Calculated properties

lithium barium hydride (LiBaH3) in #221 was studied in DFT (PBEsol), where its average volume per atom equals 12.4 Å3/atom.
Within DFT (PBE), NiWP8 in #163 is found to have a total magnetic moment per atom of 0.00 μB/atom.
Within DFT (PBE), ScAl3N4 in #215 (+0.8% axial strain in the [110] direction) is found to have an average volume per atom of 11.7 Å3/atom.
TiHfSe4 in #65 (+4.5% axial strain in the [100] direction) was studied in vdW-DF-cx, where its electronic DOS in a window of about ±0.2 eV centered on the Fermi energy equals 0.136 states/eV per atom, its E_strained − E_unstrained equals 19.96 meV atom⁻¹ and its σ (uniaxial, tension positive) equals 5.762 GPa.
Hf2Ba2SiCl5 in #71 was studied in PET-OMAD-S (machine-learned potential), where its frequency of the lowest Γ-point optical mode (negative values denote imaginary frequencies) equals -57.72 1/cm.
Within PW91, Hf4ZrN5 in R-3m (at 10 GPa) is found to have an electronic DOS in a window of about ±0.2 eV centered on the Fermi energy of 0.308 states/eV per atom.
Pb2AlTaO6 in P4/mmm was studied in DFT (PBEsol) (remark: doubtful: the differences between the cells may be largely numerical noise or rounding), where its m_h* (harmonic average over directions) equals 0.457 m₀.
BaSr2Ru3O9 in P4/mmm (-1% uniaxial strain along [100]) was studied in MACE-MPA-0 (machine-learned potential), where its average volume per atom equals 12.8 Å3/atom.
rutile tin dioxide ((110)-plane biaxial strain: +2.4%) was studied in HSEsol, where its calculated bandgap energy equals 2.16 eV. Experiment gives unstrained SnO2 (P42/mnm) a band gap of 3.6 eV (300 K, optical).
AlB3N4 in #38 was studied in HSE06@PBE, where its calculated bandgap energy equals 4.13 eV.
H2ZrTeO6 in R-3 was studied in MACE-MPA-0 (machine-learned potential), where its average volume per atom equals 9.6 Å3/atom.
Within PET-OMAD-S (machine-learned potential), Al2InN2As in #119 is found to have a polycrystalline shear modulus in the Voigt-Reuss-Hill approximation of 45.17 GPa, a VRH Young's modulus of 120.1 GPa, a single-crystal elastic constant C11 of 162.1 GPa, a single-crystal elastic constant C12 of 82.04 GPa, a single-crystal elastic constant C13 of 102.4 GPa and a single-crystal elastic constant C33 of 162.7 GPa.